Simulation summary

1. NaAsS2 (space group P21/c), electrons: HSE06 + SOC maximum S²σ/τ at 300 K 6.2 ×10¹⁰ W/(m K² s), maximum S²σ/τ at 600 K 19 ×10¹⁰ W/(m K² s), maximum S²σ/τ at 900 K 34 ×10¹⁰ W/(m K² s)
2. AlSiS (space group No. 166): r²SCAN+rVV10 formation energy relative to the convex hull 24 meV per atom, cohesive energy Ec 4.56 eV atom⁻¹, crystal density 2.25 g/cc
3. Al4MgO7 (space group No. 15): DFT-r2SCAN pressure dependence ∂νi/∂P of the highest-frequency vibration 5.9 cm-1/GPa, Grüneisen parameter of the highest-frequency mode 0.89, minimum of −∂ln ωi/∂ln V over modes with ωi ≥ 50 cm-1 -1.5, K 140 GPa
4. Nd4Si3S12 (space group No. 161): DFT-r2SCAN high-frequency edge of the phonon DOS 570 cm^-1, frequency of the uppermost LO branch as q → 0 570 cm^-1, average phonon frequency 239 cm^-1, Debye temperature from the mean lattice vibrational frequency 458 K, widest phononic band gap 93 cm^-1, zero-point vibrational energy 44.4 meV per atom
5. Si2BP (space group I-42d): HSE06 + SOC S_undoped(600 K) -48 μV K⁻¹, S_undoped(900 K) -13 μV K⁻¹
6. MnMgO2 (space group No. 166): r²SCAN+U and HSE06 static dielectric constant 15.0
7. Li3GaB2O6 (space group No. 2), T = 300 K: DFT-r2SCAN a-axis lattice thermal conductivity of a single 100 nm grain 5.1 W m⁻¹ K⁻¹, b-axis κph within one 100 nm crystallite 2.5 W m⁻¹ K⁻¹, c-axis κph within one 100 nm crystallite 2.8 W m⁻¹ K⁻¹
8. CrBaSe2F (space group No. 11): DFT-r2SCAN first moment of the normalized barium partial phonon density of states 88 cm^-1, first moment of the normalized chromium partial phonon density of states 225 cm^-1, first moment of the normalized selenium partial phonon density of states 137 cm^-1, first moment of the normalized fluorine partial phonon density of states 267 cm^-1
9. CrTbTeO6 (space group No. 163): r²SCAN+U r.m.s. amplitude of thermal vibration of O along the c-axis at T = 298 K 0.079 Å, root-mean-square displacement of oxygen perpendicular to the c axis at 298 K 0.074 Å
10. PtSiS (space group No. 29): DFT-r2SCAN rms atomic displacement of platinum per Cartesian direction at 0 K 0.026 Å, rms atomic displacement of silicon per Cartesian direction at 0 K 0.043 Å, rms atomic displacement of sulfur per Cartesian direction at 0 K 0.043 Å
11. TaCu3Te3Se (space group No. 160), p-type carriers: r²SCAN + SOC (remark: The undoped crystal's own electrons and holes change the coefficient by 10 μV/K or more up to 10¹⁸ per cm³ at 900 K, and the second set's often at heavier doping and lower temperature too. Those values hang on the gap, and on giving electrons and holes the same relaxation time. r2SCAN usually makes a gap too narrow. HSE06 gives these bands a gap of 1.60 eV) peak τ-scaled power factor σS²/τ at 300 K under the constraint abs(S) ≥ 100 μV K⁻¹ 2.5 ×10¹⁰ W/(m K² s), peak τ-scaled power factor σS²/τ at 600 K under the constraint abs(S) ≥ 100 μV K⁻¹ 22 ×10¹⁰ W/(m K² s)
12. Bi2Pd4Hf3Sb2 (space group No. 121): DFT-r2SCAN first moment of the normalized hafnium partial phonon density of states 119 cm^-1, first moment of the normalized palladium partial phonon density of states 148 cm^-1, first moment of the normalized bismuth partial phonon density of states 99 cm^-1, first moment of the normalized antimony partial phonon density of states 139 cm^-1
13. CoBi3O7 (space group No. 40), T = 600 K: r²SCAN+U a-axis lattice thermal conductivity of a single 100 nm grain 1.6 W m⁻¹ K⁻¹, b-axis κph within one 100 nm crystallite 1.2 W m⁻¹ K⁻¹, c-axis κph within one 100 nm crystallite 0.97 W m⁻¹ K⁻¹
14. orthoferrite TbFeO3: DFT-HSE06 electronic part of the relative permittivity (εel) 5.00, refraction index 2.24, optical anisotropy Δn 0.049, below-gap reflectance 0.146, electronic polarizability αe 7.74 Å³ per formula unit [experiment: electronic permittivity = 4.79 (orthorhombic perovskite, single crystal, along b, 300 K, infrared reflectivity fit)]
15. RuRhSr2O8 (space group No. 1): r²SCAN and HSE06 (remark: signs depend on the cell's orientation) piezoelectric constant d21 -11.5 pC/N, piezoelectric constant d22 16.0 pC/N, piezoelectric constant d23 -2.2 pC/N, piezoelectric constant d24 -0.7 pC/N, piezoelectric constant d25 -7.0 pC/N, piezoelectric constant d26 -3.7 pC/N
16. CoBi2O6 (space group No. 150): r²SCAN+U (remark: has imaginary modes; may be too low, without LO-TO splitting) high-frequency edge of the phonon DOS 636 cm^-1
17. AlScMnS4 (space group No. 74): DFT-r2SCAN mean Mn on-site force constant 69 N/m, mean Sc on-site force constant 136 N/m, mean Al on-site force constant 171 N/m, mean S on-site force constant 127 N/m
18. RuCuF6 (space group No. 2): DFT-r2SCAN V/N 12.4 Å3/atom
19. SnAl4O7 (space group No. 31), T = 300 K: DFT-r2SCAN third-order force as a percentage of the second-order force for classical thermal displacements 14, percentage share of four-phonon interactions in the scattering of heat-conducting phonons 9, percent of lattice heat conduction due to interband phonon tunneling 4
20. TaCuBa2O6 (space group No. 225): DFT-r2SCAN mean Ba on-site force constant 129 N/m, mean Cu on-site force constant 199 N/m, mean Ta on-site force constant 401 N/m, mean O on-site force constant 161 N/m
21. SnMgAsP (space group No. 9): r²SCAN + SOC intrinsic carrier concentration ni at T = 900 K 6.5e+15 cm^-3
22. Al2ZnGeN4 (space group No. 121), electrons as charge carriers: r²SCAN + SOC thermopower at 900 K for a doping level of 1e+18 cm⁻³ -474 μV K⁻¹, thermopower at 900 K for a doping level of 1e+19 cm⁻³ -280 μV K⁻¹, thermopower at 900 K for a doping level of 1e+20 cm⁻³ -114 μV K⁻¹
23. Y2HfO5 (space group C2/c): DFT-r2SCAN strongest infrared line wavenumber 360 cm^-1, IIR of the strongest band 1231 km/mol, total integrated IR intensity 7968 km/mol, ωLO,max 708 cm^-1
24. Ti8CuAg3 (space group P4/mmm): DFT-r2SCAN plasma energy ħω_p along a 3.3 eV, plasma frequency ωp along c 2.4 eV
25. hafnium tritelluride (space group No. 11): DFT-r2SCAN transition temperature Tc calculated with μ* set to 0.10 4.5 K, transition temperature Tc calculated with μ* set to 0.16 2.5 K
26. SnZrO4 (space group No. 65), T = 600 K: DFT-r2SCAN a-axis lattice thermal conductivity of a single 100 nm grain 7.3 W m⁻¹ K⁻¹, b-axis κph within one 100 nm crystallite 8.4 W m⁻¹ K⁻¹, c-axis κph within one 100 nm crystallite 12 W m⁻¹ K⁻¹
27. Pt3MgO6 (space group No. 65): DFT-r2SCAN vibrational Helmholtz energy A_vib at 50 K 75 meV per atom, vibrational Helmholtz energy A_vib at 100 K 73 meV per atom, vibrational Helmholtz energy A_vib at 200 K 66 meV per atom, vibrational Helmholtz energy A_vib at 298 K 51 meV per atom, vibrational Helmholtz energy A_vib at 600 K -27 meV per atom, vibrational Helmholtz energy A_vib at 1000 K -185 meV per atom
28. sinhalite (AlMgBO4), p-type carriers: r²SCAN + SOC thermopower at 900 K for a doping level of 1e+18 cm⁻³ 826 μV K⁻¹, thermopower at 900 K for a doping level of 1e+19 cm⁻³ 628 μV K⁻¹, thermopower at 900 K for a doping level of 1e+20 cm⁻³ 430 μV K⁻¹, thermopower at 900 K for a doping level of 1e+21 cm⁻³ 234 μV K⁻¹
29. tiemannite (mercuric selenide), Hg 4f core level, reference: mercury, in space group 166: DFT-r2SCAN XPS binding energy referenced to EF 99.43 eV, core-level shift -0.47 eV, initial-state contribution to the core-level shift -0.75 eV, final-state contribution to the core-level shift 0.28 eV
30. ScFeF6 (space group No. 148), T = 300 K: r²SCAN+U cutoff frequency for 50% of the phonon heat transport in 100 nm grains 104 cm^-1, cutoff frequency for 90% of the phonon heat transport in 100 nm grains 357 cm^-1
31. Be5Pt (space group No. 216): DFT-r2SCAN average high-frequency dielectric constant ε∞ 20.29
32. SnMgF4 (space group No. 2): DFT-r2SCAN strongest infrared line wavenumber 375 cm^-1, IIR of the strongest band 243 km/mol, total integrated IR intensity 2046 km/mol, ωLO,max 560 cm^-1